Bi$_2$Ge$_2$S$_2$Te$_3$ (Cm) was studied in PET-OMat-S (machine-learned potential), where its lowest ω$_{opt}$(Γ) (< 0 if imaginary) equals -144.1 cm-1. Ge$_5$SiSn$_2$ (Pm) was studied in hybrid DFT (HSE06) (remark: doubtful: the step to a band edge, which was taken from another method's bands, may not hold here), where its calculated bandgap equals 0.00 eV. Within vdW-DF-cx, aluminum (Al) is found to have an average DOS within approximately ±0.2 eV of the Fermi level of 0.385 states/eV per atom, an avg. Fermi velocity v$_F$ of 14.83 10⁵ m/s, a modulus of rigidity (Hill average) of 33.72 GPa, a Young's modulus (Voigt–Reuss–Hill average) of 88.72 GPa, a C$_{11}$ of 119.1 GPa and a C$_{12}$ of 60.77 GPa. Experimentally, it has a shear modulus of 27 GPa (fcc), a Young's modulus of 70 GPa (fcc), a C11 of 108 GPa (fcc) and a C12 of 61 GPa (single crystal, 300 K). rock-salt zirconium nitride (+2.4% (001) biaxial strain, out-of-plane dimension fixed) was studied in DFT (r2SCAN), where its average DOS within approximately ±0.2 eV of the Fermi level equals 0.343 states/eV per atom, its avg. Fermi velocity v$_F$ equals 9.903 10⁵ m/s, its energy relative to the unstrained structure equals 26.34 meV/atom and its mean in-plane stress (negative in compression) equals 13.85 GPa. Ba2TiRuO6 (P4/mmm) (-3% biaxial strain in the (001) plane) was studied in DFT (LDA), where its net magnetic moment μ equals 0.00 μB per atom. Within RPBE, fluorite-type cobalt disilicide ((001) in-plane biaxial strain of -2%) is found to have an average DOS within approximately ±0.2 eV of the Fermi level of 0.361 states/eV per atom, an avg. Fermi velocity v$_F$ of 7.083 10⁵ m/s, an energy relative to the unstrained structure of 6.138 meV/atom and a mean in-plane stress (negative in compression) of -3.729 GPa. titanium disulfide (TiS$_2$) (P-3m1) ((0001) in-plane biaxial strain of +0.5%) was studied in DFT (LDA) (remark: doubtful), where its average DOS within approximately ±0.2 eV of the Fermi level equals 0.199 states/eV per atom. MoN$_6$Ta$_2$W$_3$ (Amm2) was studied in PET-MAD-S 1.6 (machine-learned potential) (remark: without LO-TO splitting), where its highest Γ-point phonon frequency equals 520 cm-1. Within PW91, MoNi$_2$Si$_8$W (C222) is found to have an average DOS within approximately ±0.4 eV of the Fermi level of 0.664 states/eV per atom. Within DFT (r2SCAN), Mo$_2$Si$_{10}$W$_3$ (C2/m) is found to have an average DOS within approximately ±0.4 eV of the Fermi level of 0.098 states/eV per atom. SSeZr (P6$_3$mc) was studied in PBE+D3(BJ) (remark: doubtful), where its average DOS within approximately ±0.2 eV of the Fermi level equals 0.175 states/eV per atom. Within DFT (r2SCAN), Ba (Im-3m) is found to have a ν$_{VRH}$ of 0.212. In experiments on it, the Poisson's ratio is 0.28 (bcc, polycrystal, derived from measured elastic moduli). Within DFT-PBEsol, AsGaInN (Pmm2) ((100) in-plane biaxial strain of -1%) is found to have a volume of 18.5 Å³ per atom. Within DFT-PBEsol, sulvanite copper niobium sulfide (P-43m) (+2% [001] uniaxial strain, lateral dimensions fixed) is found to have a lowest ω$_{opt}$(Γ) (< 0 if imaginary) of 89.62 cm-1. O$_6$RuSr$_2$Ti (I4/m) (+1.6% (001) biaxial strain, out-of-plane dimension fixed) was studied in LAK, where its net magnetic moment μ equals 0.20 μB per atom. C40 chromium disilicide ((0001) in-plane biaxial strain of -2.25%) was studied in DFT (r2SCAN) (remark: without LO-TO splitting), where its highest Γ-point phonon frequency equals 512 cm-1. Experiment gives unstrained CrSi2 (P6422) a highest zone-centre phonon of 456 cm⁻¹ (single crystal, 295 K, circularly polarised Raman). Within PBE+D3(BJ), MoS$_2$Se$_2$W (Pm) (-4.5% (001) biaxial strain, out-of-plane dimension fixed) (remark: doubtful) is found to have an average electron effective mass of 0.40 m_e. Within DFT (r2SCAN), cubic cesium antimonide (2 GPa) is found to have a calculated lowest direct band-gap energy E$_{dir}$ of 1.497 eV. When Cs3Sb (alloy, Fd-3m) at ambient pressure is measured, the band gap is 1.6 eV (300 K). Within DFT (LDA), PtPdSe2S2 (P-1) (remark: doubtful: it includes the strain energy of another functional's geometry) is found to have a formation energy per atom of -0.31 eV atom⁻¹. Within DFT-PBEsol, Mg$_3$O$_8$Zn$_5$ (Cm) ((100) in-plane biaxial strain of -0.75%) is found to have a maximum distance from Zn to its first-shell neighbors of 1.988 Å and a strain along the (100) plane normal of 0.811 %. Within PET-MAD-S 1.6 (machine-learned potential), PbSrF4 (R-3m) is found to have a lowest ω$_{opt}$(Γ) (< 0 if imaginary) of 67.04 cm-1. Within PET-MAD-S 1.6 (machine-learned potential), Hf4ZrN5 (I4/mmm) is found to have a lowest ω$_{opt}$(Γ) (< 0 if imaginary) of 73.71 cm-1. Within HSE06@PBE, a free-standing 2D crystal of PtS$_4$Zr (uniaxial strain of +1% in the sheet plane, transverse to the shortest primitive vector) is found to have an E$_{vac}$ − E$_{VBM}$ of 6.44 eV. Within AM05, wurtzite beryllium selenide is found to have a calculated bandgap of 3.18 eV. Experimentally, BeSe (F-43m) has a band gap of 4.2 eV. Within DFT-PBEsol, indium monosulfide (InS) (Fm-3m) is found to have a K$_0$ of 68 GPa. Within DFT (r2SCAN), CoNiRuSi$_6$ (I4mm) (6 GPa) is found to have a volume of 13.0 Å³ per atom. cuprite-type silver oxide was studied in revPBE+D3(BJ) (remark: without LO-TO splitting), where its highest Γ-point phonon frequency equals 552 cm-1. In experiments on it, the highest zone-centre phonon is 540 cm⁻¹ (powder, 300 K, far-infrared absorption). Within AM05, YTaO4 (P-4m2) (remark: doubtful: it includes the strain energy of another functional's geometry) is found to have a formation energy per atom of -3.11 eV atom⁻¹. In the lab, YTaO4 (M' monoclinic, P2/c) shows a formation enthalpy of -2067 kJ/mol (powder, 298 K, oxide melt solution calorimetry with literature oxide enthalpies). Within DFT (r2SCAN), beta-quartz germanium dioxide (remark: doubtful: it includes the strain energy of another functional's geometry) is found to have a ΔE relative to P3221 of 84.19 meV/atom. AlGaP$_2$ (P-4m2) was studied in DFT (LDA) (remark: without LO-TO splitting), where its highest Γ-point phonon frequency equals 440 cm-1. AlSe$_2$Tl (I4/mcm) was studied in hybrid DFT (HSE06), where its calculated bandgap equals 0.80 eV. Within DFT-PBEsol, AlIn$_3$O$_6$ (R3) (-3.6% (0001) biaxial strain, out-of-plane dimension fixed) is found to have a lowest ω$_{opt}$(Γ) (< 0 if imaginary) of 139.8 cm-1.